First-principles data

## Sc4GeTe3 in Pm-3m, No. 221, +2% biaxial strain in the (001) plane
LAK results
calculated band-gap energy: 0.00 eV

## Cu8Ag3 in C2/m
SevenNet-0 (machine-learned potential) results
V/N: 13.5 A^3/atom

## CdO in Fm-3m, No. 225, +2% biaxial strain in the (001) plane, other dimensions held
rev-vdW-DF2 results
N(E) within ~0.2 eV of E_F: 0.254 states/eV per atom
average electron speed at the Fermi level: 2.128 10⁵ m/s
E(ε) − E(0): 8.889 meV per atom
avg. in-plane stress (+ = tension): 5.285 GPa

## WOBr2I2 in P-1, No. 2
r2SCAN+rVV10 results
V/N: 28.5 A^3/atom

## CaYZn2Ga2 in P-3m1
LDA results
N(E) within ~0.2 eV of E_F: 0.422 states/eV per atom

## FeWSe4 in P2/c, No. 13
PET-OMat-S (machine-learned potential) results
remark: without LO-TO splitting
highest phonon wavenumber at q = 0 (without LO–TO splitting): 274 cm-1

## BaPtPb in P213, No. 198, on the lattice of BaPtGe
LAK results
remark: doubtful: the average over energy may be far from the value at the Fermi level itself, and can even change the other way
N(E) within ~0.4 eV of E_F: 0.294 states/eV per atom

## Hf2Ta3Al6 in Cmmm, No. 65
PET-OMAD-S (machine-learned potential) results
compression modulus: 137 GPa

## TaRuFeIn in F-43m, No. 216
MACE-MPA-0 (machine-learned potential) results
compression modulus: 213 GPa

## CaPb2Hf3O9 in Cmmm, No. 65, at 4.5 GPa
evGW@r2SCAN results
calculated band-gap energy: 3.93 eV

## LuB2C2 in P4/mbm, No. 127
r2SCAN results
V/N: 9.7 A^3/atom
experiment: volume = 9.76 Å³/atom (diffraction)

## PoSe2 in R-3m, No. 166
r2SCAN+rVV10 results
calculated band-gap energy: 0.59 eV

## CoNi3Ag2 in P3m1, No. 156
r2SCAN results
remark: doubtful: it includes the strain energy of another functional's geometry
ΔE_f: 0.22 eV per atom

## Lu4ScTl5 in P4/mmm, No. 123
r2SCAN results
V/N: 24.9 A^3/atom

## ordered Mg0.75Zn0.25Se0.25Te0.75 in P3m1, No. 156
PBEsol results
onset energy of strong light absorption (abs. coeff. 10/μm): 2.929 eV
589 nm reflectivity: 23.81 %
n at 589 nm: 2.896
589 nm extinction coefficient: 0.159
n at 193 nm: 1.619
193 nm extinction coefficient: 2.269

## Re3TiS4Te4 in R3m, No. 160
PBEsol results
N(E) within ~0.4 eV of E_F: 0.494 states/eV per atom